Computed values

Crystal	Space group	Case	measured	Method	Remark	Result
MgBaSeSO8	R3	pressurized to 5 GPa	-	HSE06 hybrid DFT	-	cell volume per atom 12 A^3/atom
copper thiochromite	I4_1/amd	under biaxial strain of +2% in the (001) plane	unstrained CuCr2S4 (normal spinel, Fd-3m): saturation moment per atom 0.654 μB	DFT (PBEsol)	-	magnetic moment per atom 0.7 μB/atom
Nb2Ta2GeP7	P1	-	-	r2SCAN meta-GGA	-	mean density of states in a window of roughly ±0.4 eV centred on EF 0.308 states/eV per atom
Co4Ir2MoTa	Cmmm	uniaxial [001] strain of -0.75%	-	PET-OMat-S (machine-learned potential)	-	cell volume per atom 13 A^3/atom
Zn3PdBa	Pm-3m	-	-	HSE06 hybrid DFT	-	mean density of states in a window of roughly ±0.2 eV centred on EF 0.337 states/eV per atom
Ga6Cs	Pm-3m	-	-	DFT-LDA	without LO-TO splitting	highest optical phonon frequency at Γ 367 cm⁻¹
Hg2Ge2PAs3	C2	C2 order with 42% unlike pairs	-	DFT (PBEsol)	-	cell volume per atom 24 A^3/atom
Zr3SSe2Te3	P3m1	-	-	rev-vdW-DF2	-	cell volume per atom 27 A^3/atom
AuKSe2O8	P-1	in the unit cell of KAuS2O8	-	DFT (PBEsol)	-	hole effective mass mh* harmonically averaged over directions 2.177 m_e; median optical transition energy E_med 7.043 eV
Ge2Bi2Te5	Cm	-	Ge2Bi2Te5 (P-3m1): formation enthalpy -210 kJ/mol (powder, 298 K, EMF of concentration cells)	HSE06 hybrid DFT	-	E_form -0.1 eV/atom
indium(III) telluride	P3m1	-	-	HSE06+D3(BJ)	doubtful: it includes the strain energy of another functional's geometry	structural energy difference relative to the F-43m form 229.5 meV per atom
Cu2MgSiSe4	Pmn2_1	-	volume 21.98 Å³/atom (293 K, diffraction)	r2SCAN meta-GGA	-	cell volume per atom 22 A^3/atom
Ac2ZnO4	I4/mmm	under biaxial strain of -0.5% in the (001) plane	-	HSE06 hybrid DFT	-	calculated Eg 2.3 eV
PbInPt	P4/nmm	-	-	DFT (PBEsol)	-	mean density of states in a window of roughly ±0.2 eV centred on EF 0.356 states/eV per atom
Al7Fe2Mn2	C2/m	-	-	PET-OMat-S (machine-learned potential)	without LO-TO splitting	highest optical phonon frequency at Γ 449 cm⁻¹
ScMgNaI6	P312	-	-	SevenNet-l3i5+D3(BJ) (machine-learned potential)	without LO-TO splitting	highest optical phonon frequency at Γ 225 cm⁻¹
SnCoBr6	R-3	-	-	GW (G0W0 from r2SCAN)	-	calculated Eg 1.7 eV
CoZrTiSi2	C2/m	-	-	r2SCAN meta-GGA	-	mean density of states in a window of roughly ±0.2 eV centred on EF 0.689 states/eV per atom
LT-PtTiGe	-	+1.2% shear deformation between [001] and [110]	-	DFT (PBEsol)	-	hole effective mass mh* harmonically averaged over directions 0.670 m_e; strain-induced change in total energy 0.662 meV per atom; stress in shear 1.025 GPa
Au4MgCa	F-43m	-	-	HSE06 hybrid DFT	-	calculated Eg 0.0 eV
Ca2CuWO6	C2/m	on the lattice of Sr2CuWO6	-	DFT (PBEsol)	-	magnetic moment per atom 0.1 μB/atom
IrUSb	F-43m	-	-	DFT (PBEsol)	-	E_form -0.3 eV/atom
RbNa2VO4	I-42m	on the lattice of KNa2VO4	-	r2SCAN meta-GGA	-	electron effective mass m* 2.31 m_e
Au2La3CaSi2	P1	-	-	r2SCAN+rVV10	-	mean density of states in a window of roughly ±0.4 eV centred on EF 0.688 states/eV per atom